Calculated properties

Q: What does GGA-PBEsol give for FePdCu$_{2}$ (P4mm, tetragonal) (+2% uniaxial strain along [100])?
A: The density of states N(E) averaged over approximately E$_{F}$ ± 0.2 eV is 0.612 states/eV per atom, the mean Fermi speed is 4.189 10⁵ m/s, the spin polarisation of the electronic states near the Fermi level is -44.11 %, the largest local spin magnetic moment μ$_{spin}$ is 2.773 Bohr magnetons, the energy relative to the unstrained structure is 2.315 meV per atom and the stress along the uniaxial loading direction (positive for tension) is 2.684 GPa.

Q: What does r²SCAN give for rutile GeO$_{2}$ (+2% uniaxial strain along [110])?
A: The softest optical mode frequency at q = 0 (negative if unstable) is 170.6 1/cm, the ε$_{∞}$ (isotropic average) is 4.038 and the n$_{∞}$ (orientational average) is 2.009.
Experimentally, unstrained GeO2 (P42/mnm) has an electronic permittivity of 4.4 (along c). Experimentally, unstrained GeO2 (crystalline, 6-coordinated Ge, P42/mnm) has a refractive index of 2.016 (at 589 nm, mean over crystal directions if anisotropic).